Pd$_2$In(0 1 0) slab (#62), 8.4 Å thick / DFT-PBEsol / calculated electronic band gap 0.0 eV
Hf5NbRu6 (Immm), (001) surface, 13.6 Å film / DFT-HSE06 / calculated electronic band gap 0.0 eV
silicon monotelluride (#36), sheet, 3-layer stack / rev-vdW-DF2 / calculated electronic band gap 0.2 eV [experiment: bulk SiTe (amorphous): optical gap 1.24 eV (mobility edge to mobility edge transition, pump-probe reflectivity)]
Ti$_5$In$_4$(1 1 0) slab (#139), 7.1 Å thick / DFT-PBEsol / calculated electronic band gap 0.0 eV
Ga$_2$SiSe (#122) / HISS / calculated electronic band gap 2.0 eV
Ta$_2$Nb$_5$(10$\bar{1}$1) slab (#166), 7.9 Å thick / r²SCAN+SOC / calculated electronic band gap 0.0 eV
PtNi$_6$Zn$_2$(1 0 0) slab (#12), 7.6 Å thick / DFT-HSE06 / calculated electronic band gap 0.0 eV
α-manganese dioxide(1 1 0) slab, 6.9 Å thick / HISS (remark: not the ground state) / calculated electronic band gap 2.3 eV [experiment: bulk MnO2 (α, I4/m): band gap 1.3 eV]
Ba$_3$AuAg$_3$(1 0 0) slab (#12), 11.2 Å thick / DFT-HSE06 / calculated electronic band gap 0.0 eV
RbK3In4Sb4H4 (R3m) / DFT-HSE06 / calculated electronic band gap 1.4 eV
Zr$_6$Sc$_2$Si (#71) / DFT-r2SCAN / calculated electronic band gap 0.0 eV
Sr$_2$MgPt$_2$Sn$_3$(0 1 0) slab (#8), 11.1 Å thick / vdW-DF3-opt1 / calculated electronic band gap 0.0 eV
Nb2C (P-3m1), (11-20) surface, 6.2 Å film / DFT-PBEsol / calculated electronic band gap 0.0 eV [experiment: bulk NbC0.5 (alloy, orthorhombic): band gap 0 eV (a metal, no gap)]
TeO3 (C2/m), sheet, 1 layer / rVV10 / calculated electronic band gap 2.2 eV [experiment: bulk TeO3 (VF3-type rhombohedral (phase I, beta-TeO3), R-3c): band gap 3.25 eV (powder)]
WTaAs$_3$(1 0 0) slab (#12), 5.5 Å thick / HSE12s / calculated electronic band gap 0.0 eV
BaMg$_2$Ag$_4$Zn(11$\bar{2}$0) slab (#166), 6.9 Å thick / DFT-HSE06 / calculated electronic band gap 0.0 eV
Sr$_4$BiTe$_2$Br (#139) / HISS+SOC / calculated electronic band gap 1.4 eV
magnesium cyanamide(0 1 0) slab (#62), 8.1 Å thick / DFT-r2SCAN / calculated electronic band gap 4.1 eV
ZnSnSbBi (#160) / DFT-HSE06 / calculated electronic band gap 0.0 eV
Ga$_6$P$_5$As (#5) / GW (G0W0@r²SCAN) / calculated electronic band gap 2.2 eV
Y$_5$PdIn$_4$(1 0 1) slab (#123), 6.9 Å thick / HSEsol / calculated electronic band gap 0.0 eV
RhPb$_2$ (#140) / DFT-HSE06 / calculated electronic band gap 0.0 eV [experiment: band gap 0 eV (C16, a metal, no gap)]
TiTaZnC, (11-20) film, thickness t ≈ 9 Å (ordered-cell indices), Al substitution at the outermost Ti sites / HSE12s+SOC / calculated electronic band gap 0.0 eV
AuCu$_2$Sn$_3$(11$\bar{2}$0) slab (#148), 7.3 Å thick / DFT-HSE06 / calculated electronic band gap 0.0 eV